Calculated properties

At the HSEsol level, SrHI (strontium hydride iodide) in P4/nmm shows a volume of 25.5 Å3/atom. Experimentally, it has a volume of 26.91 Å³/atom (diffraction).
According to r2SCAN meta-GGA, Mg2ZnN2 in P-4m2 has a volume of 12.6 Å3/atom.
At the r2SCAN+U level, MgCo(TeO3)2 in Pmc21 shows a volume of 14.8 Å3/atom.
According to r2SCAN+U, ZnNi2O3 in P-3m1 has a net magnetization of 0.00 μ_B/atom.
According to r2SCAN meta-GGA, Li2CdGeS4 in Pmn21 has a r2SCAN high-frequency relative permittivity of 4.54.
According to DFT (PBE), Mg2IrSn2 in Pn-3m has a volume of 24.0 Å3/atom.
According to HSE06 hybrid DFT, LuGaWO6 in P312 has a calculated band gap E_g of 4.38 eV.
According to r2SCAN+rVV10, RbSbBr6 in F-43m has a calculated smallest direct band-gap energy E_g,dir of 0.39 eV.
According to HSE06 hybrid DFT, Ir3TeBr7 in Cm has a calculated band gap E_g of 2.09 eV.
According to r2SCAN meta-GGA, CsCeS2 in R-3m has a compression modulus of 39 GPa.
According to r2SCAN meta-GGA, KInI4 in I-42m has a volume of 49.0 Å3/atom.
According to DFT (PBE), orthorhombic perovskite yttrium cobaltite has a net magnetization of 0.00 μ_B/atom.
At the HSE06 hybrid DFT level, SnSe2 in R-3m shows a calculated smallest direct band-gap energy E_g,dir of 1.24 eV. Measurements on SnSe2 (P-3m1) find a smallest direct gap of 1.62 eV (optical measurement).
According to r2SCAN meta-GGA, Np3Pt2Ga9 in Immm has a maximum on-site magnetic moment of 3.86 μB, a μ_0M of 0.17 T, an absolute spin polarisation at the Fermi level of 8 % and an energy of the lowest non-ferromagnetic order relative to the ferromagnetic state of -172 meV per magnetic atom.
At the r2SCAN+rVV10 level, CsAuF4 (cesium tetrafluoroaurate) in I4/mcm shows an enthalpy of formation of -1.96 eV atom⁻¹.
At the DFT (PBE) level, KPtTl in P63/mmc shows an enthalpy of formation of -0.10 eV atom⁻¹.